Computed values

Calculations on ZrSSe in P6_3mc with HSE06+D3(BJ) (remark: without LO-TO splitting) yield a maximum zone-center phonon frequency (no LO-TO splitting) of 345 cm^-1.

Experiment gives unstrained As2Te3 (R-3m) a highest zone-centre phonon of 198.3 cm⁻¹ (powder, 295 K, Raman scattering). With DFT (LDA), we obtain for rhombohedral As2Te3 (ε_biax = +1.6% in the (0001) plane) (remark: without LO-TO splitting) a maximum zone-center phonon frequency (no LO-TO splitting) of 188 cm^-1.

With DFT (LDA), we obtain for Ca2CuO2F2 in I4/mmm (remark: without LO-TO splitting) a maximum zone-center phonon frequency (no LO-TO splitting) of 738 cm^-1.

With DFT (r2SCAN), we obtain for ordered CdS0.4Se0.4Te0.2 in R3m (remark: without LO-TO splitting) a maximum zone-center phonon frequency (no LO-TO splitting) of 285 cm^-1.

With DFT (r2SCAN), we obtain for Zr2PdAu in P4/mmm (remark: without LO-TO splitting) a maximum zone-center phonon frequency (no LO-TO splitting) of 203 cm^-1.

With DFT (r2SCAN), we obtain for alpha-WO3 in P4/ncc (uniaxial strain ε = -3% along [110]) (remark: without LO-TO splitting) a maximum zone-center phonon frequency (no LO-TO splitting) of 1086 cm^-1.

Calculations on Nb3Si5As in C2 with hybrid DFT (HSE06) (remark: without LO-TO splitting) yield a maximum zone-center phonon frequency (no LO-TO splitting) of 409 cm^-1.

With DFT (PBEsol), we obtain for KCuSe in P63/mmc (remark: without LO-TO splitting) a maximum zone-center phonon frequency (no LO-TO splitting) of 199 cm^-1.

With DFT (PBEsol), we obtain for the Sr-Cu-Sn compound SrCuSn in P6_3/mmc (same cell size and shape as SrCuGe) (remark: without LO-TO splitting) a maximum zone-center phonon frequency (no LO-TO splitting) of 285 cm^-1.

Calculations on ordered InP0.8Sb0.2 in I-4m2 (under biaxial strain of -3% in the (001) plane, other dimensions fixed) with DFT (r2SCAN) (remark: without LO-TO splitting) yield a maximum zone-center phonon frequency (no LO-TO splitting) of 347 cm^-1.

Calculations on Rh3Ag2Sb (rhodium silver antimonide) in P-3m1 (ε_biax = +2.4% in the (0001) plane) with DFT (r2SCAN) (remark: without LO-TO splitting) yield a maximum zone-center phonon frequency (no LO-TO splitting) of 218 cm^-1.

Calculations on In3B2P4Sb in R3m with PET-OMat-S (machine-learned potential) (remark: without LO-TO splitting) yield a maximum zone-center phonon frequency (no LO-TO splitting) of 728 cm^-1.

With DFT (r2SCAN), we obtain for the Pd-Au-Ag-In compound PdAuAgIn2 in P3m1 (same cell size and shape as NiAuAgIn2) (remark: without LO-TO splitting) a maximum zone-center phonon frequency (no LO-TO splitting) of 193 cm^-1.

Calculations on In5GaSe3S3 in P3m1 with r2SCAN+D3(BJ) (remark: without LO-TO splitting) yield a maximum zone-center phonon frequency (no LO-TO splitting) of 288 cm^-1.

Calculations on MgHgBeS3 in Imm2 (-4.5% biaxial strain in the (001) plane) with DFT (PBEsol) (remark: without LO-TO splitting) yield a maximum zone-center phonon frequency (no LO-TO splitting) of 571 cm^-1.

With DFT (r2SCAN), we obtain for Na2ZnSnTe4 (sodium zinc tin telluride) in I-4 (remark: without LO-TO splitting) a maximum zone-center phonon frequency (no LO-TO splitting) of 186 cm^-1.